* cubic Fr2KSbI6 in #225: r²SCAN+rVV10 m*_DOS (electrons) 1.1 m_0, conduction band effective density of states N_c at 300 K 2.8e+19 cm⁻³, energy separation to the next conduction band 0.61 eV, m_h* 3.2 m_0, valence-band density-of-states effective mass 13 m_0, valence-band effective DOS at 300 K 1.2e+21 cm⁻³
* tetragonal Sr2Pt6BAs in #107: r²SCAN small-sphere absorption in water over the 400–700 nm range 15 μm²/μm³, small-sphere absorption in water over the 700–1350 nm range 4.3 μm²/μm³
* rhombohedral ZnGaPS in #160: r²SCAN E(VB) − E(VB−1) 0.00 eV
* orthorhombic MnRhAs in #62: r²SCAN atomic volume 15 Å³/atom [experiment: MnRhAs (P-62m): volume = 15.02 Å³/atom (diffraction)]
* MgGa2SnAs4 in I-42m: HSE computed E_g (direct) 1.17 eV, computed band gap with SOC 1.05 eV, computed direct gap E_g,dir with spin-orbit coupling included 1.05 eV
* rhombohedral Li2ReO3 in #167: r²SCAN computed bandgap 1.3 eV
* cubic Cs2InCrF6 in #225: r²SCAN+U 5p orbital population per Cs atom (occupied states) 5.9, VBM-referenced center of mass of the occupied Cs 5p partial DOS -7.18 eV, 5s orbital population per In atom (occupied states) 1.8, VBM-referenced center of mass of the occupied In 5s partial DOS -1.23 eV, 5p orbital population per In atom (occupied states) 0.5, VBM-referenced center of mass of the occupied In 5p partial DOS -5.25 eV
* orthorhombic Sc3BO6 in #36: r²SCAN hole mass parallel to the c-axis 0.68 m_0, hole effective mass along the b axis 8.3 m_0, m_h* (∥ a) 11 m_0
* LiSc2TaN4 in Fmm2: r²SCAN average atomic basin volume of lithium from Bader analysis 3.0 Å³, average atomic basin volume of scandium from Bader analysis 8.5 Å³, average atomic basin volume of tantalum from Bader analysis 10.1 Å³, average atomic basin volume of nitrogen from Bader analysis 14.1 Å³
* tetragonal Y2NiSb4 in #115: r²SCAN+rVV10 mean atoms-in-molecules (AIM) charge on Y 1.68 e, mean atoms-in-molecules (AIM) charge on Ni -0.58 e, mean atoms-in-molecules (AIM) charge on Sb -0.70 e
* rhombohedral Ba4Pt2Br in #166: r²SCAN+rVV10 imaginary part of the interband dielectric function at 0.5 eV 14, imaginary part of the interband dielectric function at 0.75 eV 16, imaginary part of the interband dielectric function at 1 eV 15, imaginary part of the interband dielectric function at 1.25 eV 18, imaginary part of the interband dielectric function at 1.5 eV 11, imaginary part of the interband dielectric function at 2 eV 3.2
* CrCl2 in Pnnm: r²SCAN+U ratio of bulk modulus to shear modulus 1.66, longitudinal sound velocity 3.60 km s⁻¹, sound velocity v_T (shear mode) 2.08 km s⁻¹, average acoustic velocity 2.31 km s⁻¹, Debye characteristic temperature 240 K, minimum lattice contribution to the thermal conductivity 0.53 W m-1 K-1
* monoclinic Cs3Ga2S4 in #15: r²SCAN+rVV10 formation energy per atom -1.1 eV per atom
* Ho5V2O12 in P-1: r²SCAN+U (remark: 4f levels left out) E above hull 7 meV/atom, ρ 7.83 g/cm³, total mag. moment w/o 4f contribution 0.00 μB per formula unit
* orthorhombic MoO(PO4) in #62: HSE largest magnitude of the magnetisation integrated over one Mo-centred atomic sphere 0.42 Bohr magnetons
* tetragonal CoPt in #129: r²SCAN minimum Co–Co interatomic distance 2.41 Å, shortest Co–Pt distance 2.63 Å
* orthorhombic SrZr4N6 in #63: r²SCAN m*_DOS (electrons) 0.91 m_0, conduction band effective density of states N_c at 300 K 2.2e+19 cm⁻³, energy separation to the next conduction band 0.00 eV, m_h* 1.4 m_0, valence-band density-of-states effective mass 2.4 m_0, valence-band effective DOS at 300 K 9.3e+19 cm⁻³
* tetragonal Pt2ZnAl2 in #127: r²SCAN L* value 82, CIELAB red-green coordinate a* 0.00, color parameter b* -2, C*_ab 2
* TlInAl2Br8 in R-3: r²SCAN+rVV10 formation energy per atom -1.1 eV per atom
* tetragonal ScSnTaO6 in #102: r²SCAN E above hull 36 meV/atom, cohesive energy 6.50 eV per atom, ρ 6.80 g/cm³, formation energy with SOC -2.903 eV per atom
* orthorhombic Sr6NiZn in #38: r²SCAN formation energy per atom 0.0 eV per atom
* triclinic MgMnP2O7 in #2: r²SCAN+U second-order elastic constant C45 -8.4 GPa, second-order elastic constant C46 -7.5 GPa, second-order elastic constant C56 -0.9 GPa
* monoclinic ZnPtF5 in #15: r²SCAN atomization energy per atom with SOC 3.41 eV per atom
* monoclinic BaNi(SO4)2 in #12: r²SCAN+U shifted to the HSE06 gap index of refraction at 9° to the a-axis for a wavelength of 589 nm 1.64, n (E ∥ b, λ = 589 nm) 1.66, refractive index at 589 nm nearly normal to the ab plane 1.68